First-principles data

Within HSE, the (010) In3As2Sb surface in Cmc2_1, orthorhombic (11.4 Å slab) (remark: doubtful: it includes the strain energy of another functional's geometry) is found to have a surface energy per unit area of 0.44 J/m².

Within HSE, the (010) surface of Mg2CdZnSe4 in Cm (10.4 Å film) is found to have a calculated energy gap of 3.06 eV.

Within GGA-PBEsol, In(Sc) (next to 3 C) in Sc8C3O in R-3m, rhombohedral (substituted fraction x = 1/16) is found to have a substitution energy of 1.46 eV.

K(Sr) in Sr2Pt3Sn in R-3m, rhombohedral (substituted fraction x = 1/8) was studied in OFR2, where its average DOS within approximately ±0.4 eV of the Fermi level equals 0.429 states/eV per atom.

Within r²SCAN, Au(Ag) in AgIn in P6/mmm, hexagonal (substituted fraction x = 1/18) is found to have a lattice parameter a of 5.764 Å, a lattice parameter c of 4.768 Å, a ⟨dNN⟩ (dopant site, 10-fold coordination) of 2.896 Å and a relative variation of the volume per atom of -0.010 %.

Within GGA-PBEsol, Pb(As) in CdAs2 in I4_122, tetragonal (substituted fraction x = 1/16) (remark: doubtful) is found to have a net spin magnetic moment per cell of 0.100 μB and a highest spin moment of any atom of 0.009 μB.

Within r2SCANh, Ge(O) in rutile SnO2 in P4_2/mnm, tetragonal (with 6.25% germanium) is found to have a calculated maximum gap around the Fermi energy of 0.988 eV and a calculated highest occupied to lowest unoccupied eigenvalue gap of 0.824 eV. Experimentally, undoped SnO2 (rutile, P42/mnm) has a band gap of 3.6 eV (direct, low temperature).

Within HSE, Ag(Zn) in MgZn2Al2 in I4/mmm, tetragonal (substituted fraction x = 1/10) is found to have a substitution energy of 0.03 eV.

Within GGA-PBEsol, a (110) film of B4CO4 (about 12 Å thick (on the ordered crystal's own axes), with Se for the outermost O) is found to have a ⟨dNN⟩ of 1.525 Å, a distance between the outermost atomic planes of 12.70 Å and a substituent–host NN distance in the slab of 1.939 Å.

Within r²SCAN, neutral V(Si) in Ge3Si2C in I-4m2, tetragonal (54-atom supercell, referenced to the pure elements) is found to have a formation energy of 1.36 eV.

Within r²SCAN, the (11-20) Al2BPAs2 surface in P3m1, trigonal (7.5 Å slab) is found to have a surface energy per unit area of 0.52 J/m².

Within GGA-PBEsol, the (10-10) KBiS2 surface in P-3m1, trigonal (10.5 Å slab) is found to have a surface energy per unit area of 0.34 J/m².

Within OFR2, La2Y3PdPt in P-1 is found to have a formation energy of -0.64 eV per atom.

the (10-10) VCu2 surface in P6/mmm, hexagonal (10.7 Å slab) was studied in SevenNet-0 (machine-learned potential), where its surface energy per unit area equals 1.82 J/m².

Within HSE, a B atom occupying a Cu lattice site in La2Cu2O5 in Pbam (1 out of 8) is found to have an average DOS within approximately ±0.4 eV of the Fermi level of 0.120 states/eV per atom.

the (101) CaTaIr surface in P4/nmm, tetragonal (3.7 Å slab) was studied in vdW-DF-C09 (remark: doubtful: it includes the strain energy of another functional's geometry), where its surface energy per unit area equals 1.98 J/m².

Within r²SCAN, δ-AuSn in P63/mmc is found to have a cell volume per atom of 23.0 Å3/atom. In experiments on it, the volume is 22.35 Å³/atom (diffraction).

Within PBEsol+DMFT, Ba(Sr) in Sr2TiRuO6 in Fm-3m, cubic (substituted fraction x = 1/8) is found to have a highest long-lived on-site d-electron moment in the paramagnetic (PM) phase of 1.547 μB and a largest instantaneous d-shell magnetic moment of 1.986 μB.

Within vdW-DF-cx, Sr(La) in LaCoIn5 in P4/mmm, tetragonal (substituted fraction x = 1/4) (remark: doubtful: it includes the strain energy of another functional's geometry) is found to have a substitution energy of 0.54 eV.

Neutral V(Zr) (site 2 of 3) in Hf5Zr3C8 in P3m1, trigonal (48 atoms per supercell) was studied in GGA-PBEsol, where its average DOS within approximately ±0.4 eV of the Fermi level equals 0.267 states/eV per atom.

Sc3Ni2Cu3 in P-62m, hexagonal was studied in r²SCAN, where its cell volume per atom equals 15.6 Å3/atom.

Within r²SCAN, Ca substituting for Sc in Sc2CrSbO8 in Cmmm (1 in 8) is found to have a substitution energy of 4.17 eV.

Within r²SCAN, neutral Li(i) in CsLiMnTe2 in I-4m2, tetragonal (45 atoms per supercell) (remark: not the ground state) is found to have a maximum host-atom displacement of 0.543 Å.

Neutral V(Ba) (site 3 of 3) in Ba4Bi2O in P2_1/m, monoclinic (28-atom supercell, referenced to the pure elements) was studied in PBEsol+D3 (remark: doubtful: it includes the strain energy of another functional's geometry), where its formation energy equals 3.95 eV.